Computed values

| compound | symmetry | system | expt. | functional | remark | result |
|---|---|---|---|---|---|---|
| BiSrNO$_5$ | P1 | Sb substituting for Bi, 1 in 4 | - | DD-r2SCANH | - | computed widest gap near the Fermi level 4.552 eV; computed gap between filled and empty levels 4.552 eV |
| Zn$_3$Mg$_3$Se$_4$Te$_2$ | P3m1 | Bi substituting for Te (site 1 of 2), 1 in 6 | - | DFT-HSE06 | doubtful: the cells may be in different spin or electronic states, so their differences needn't come from the stated change | computed widest gap near the Fermi level 0.970 eV; net spin moment of the cell 0.000 μB; largest spin moment on one atom 0.000 μB |
| Mg3VO4 | Cmmm | Ta substituting for V, 1 in 4 | - | DFT-HSE06 | - | computed widest gap near the Fermi level 0.975 eV; computed gap between filled and empty levels 0.975 eV; net spin moment of the cell 0.000 μB; largest spin moment on one atom 2.361 μB |
| AgRbH$_2$Br$_4$ | I222 | - | - | r2SCAN+D4 | - | computed widest gap near the Fermi level 3.479 eV; computed gap between filled and empty levels 3.479 eV |
| cubic perovskite strontium titanate | - | Au substituting for Ti, 12.5% Au | undoped SrTiO3 (cubic perovskite, Pm-3m): band gap = 3.2 eV | LAK | doubtful: the cell's symmetry or starting geometry may have kept it from a lower structure | computed widest gap near the Fermi level 0.752 eV; computed gap between filled and empty levels 0.000 eV |
| PbCsCO$_3$F | P-6m2 | Sn substituting for Pb, 1 in 6 | undoped PbCsCO3F (P-6m2): optical gap = 4.15 eV (at an unstated temperature, by UV-visible diffuse reflectance) | CAM-B3LYP | doubtful: the cell's symmetry or starting geometry may have kept it from a lower structure | computed widest gap near the Fermi level 7.644 eV; computed gap between filled and empty levels 7.644 eV |
| eulytine (bismuth orthosilicate) | - | - | optical gap = 4.35 eV (single crystal, transmission cut-off wavelength) | DD-PBE0 | - | computed widest gap near the Fermi level 6.092 eV; computed gap between filled and empty levels 6.092 eV |
| karrooite (MgTi2O5) | Cmcm | Cu substituting for Ti, 8.33% Cu | undoped MgTi2O5 (pseudobrookite, Cmcm): band gap = 3.4 eV | DFT-HSE06 | - | computed widest gap near the Fermi level 2.151 eV; computed gap between filled and empty levels 1.642 eV; net spin moment of the cell 1 μB; largest spin moment on one atom 0.680 μB |
| Na$_3$Sr$_2$CaSb$_2$Bi | Amm2 | neutral Sr antisite on the Ca site, 36-atom cell | - | B3LYP | - | computed widest gap near the Fermi level 1.743 eV; computed gap between filled and empty levels 1.743 eV |
| HfSiO4 | I41/amd | Pd substituting for Hf, 1 in 8 | undoped HfSiO4 (amorphous): band gap = 6.0 eV | DFT-HSE06 | - | computed widest gap near the Fermi level 4.066 eV; computed gap between filled and empty levels 2.087 eV |
| GaIn$_3$Te$_2$Se$_2$ | R3m | - | - | TPSSh | - | computed widest gap near the Fermi level 0.490 eV; computed gap between filled and empty levels 0.490 eV |
| macedonite (lead titanate) | - | vanadium substituting for Ti, 25% V | - | DFT-HSE06 | - | computed widest gap near the Fermi level 3.318 eV; computed gap between filled and empty levels 3.318 eV; net spin moment of the cell 1 μB |
| GaBNP | Pmc21 | - | - | DFT-HSE06 | - | computed widest gap near the Fermi level 1.348 eV; computed gap between filled and empty levels 1.348 eV |
| Zn$_7$CdS$_7$Se | Pm | - | - | DFT-HSE06 | - | computed widest gap near the Fermi level 2.462 eV; computed gap between filled and empty levels 2.462 eV |
| M'-lutetium tantalate | P2/c | Na substituting for Lu, 1 in 4 | - | DFT-HSE06 | - | computed widest gap near the Fermi level 3.587 eV; computed gap between filled and empty levels 0.000 eV; net spin moment of the cell 2 μB; largest spin moment on one atom 0.453 μB |
| K$_2$HSBr | P2$_1$/m | - | - | DFT-PBEsol | - | computed widest gap near the Fermi level 3.395 eV; computed gap between filled and empty levels 3.395 eV |